compound & symmetry & system & theory & remark & result & observed \\
\hline
tetragonal Cs2BaSnI6 & #83 & (001) biaxial strain, ε = -0.5% & PET-MAD-S 1.6 (machine-learned potential) & - & energy relative to the unstrained cell 0.237 meV/atom; mean in-plane stress, positive in tension -0.148 GPa & - \\
rhombohedral La2MnAlO6 & #148 & - & DFT-PBE & - & net magnetic moment 0.40 μB/atom & - \\
tetragonal SnZn3Fe8O16 & #115 & - & DFT-r2SCAN & - & net magnetic moment 0.00 μB/atom & - \\
D022 VPt3 & - & lattice parameters set to VAl3 values & DFT-PBE & - & mean distance to the nearest neighbour 2.664 Å; mean distance from the Pt site to its 12 nearest neighbours 2.758 Å & - \\
cubic Mg3PCl3 & #221 & - & GW (G0W0 from PBE) & - & calculated band gap 3.82 eV & - \\
GaAlNSb & P3m1 & - & DFT-PBE & - & density of states within about 0.2 eV of the Fermi level 0.353 states/eV per atom & - \\
tetragonal strontium titanate (SrTiO3) & #99 & - & DFT-PBEsol & without LO-TO splitting & highest zone-center phonon frequency 546 cm-1 & SrTiO3 (cubic perovskite, Pm-3m): highest zone-centre phonon 544 cm⁻¹ (single crystal, 300 K, infrared ellipsometry) \\
trigonal In3GaSe4 & #156 & (0001) biaxial strain, ε = +2% & PBE+D3(BJ) & doubtful: the gap is so narrow that the bands may be crossed or inverted & calculated smallest direct gap 0.073 eV & - \\
tetragonal Cs2Pb2Cl3Br3 & #99 & under 0.5 GPa pressure & DFT-PBEsol & - & volume 37.5 Å³/atom & - \\
trigonal WTeMoO9 & #156 & - & DFT-PBEsol & - & volume 13.5 Å³/atom & - \\
monoclinic Pt3Cd3SnSb & #6 & (100) biaxial strain, ε = +1% & PET-OMat-S (machine-learned potential) & - & volume 21.3 Å³/atom & - \\
rhombohedral Pb2SnTiO6 & #160 & - & DFT-PBE & - & lattice constant a 5.736 Å; lattice constant c 14.19 Å; density 8.341 g/cm³; mean distance to the nearest neighbour 2.082 Å; shortest distance from Sn to its first shell of neighbours 2.034 Å; longest distance from Sn to its first shell of neighbours 2.141 Å & - \\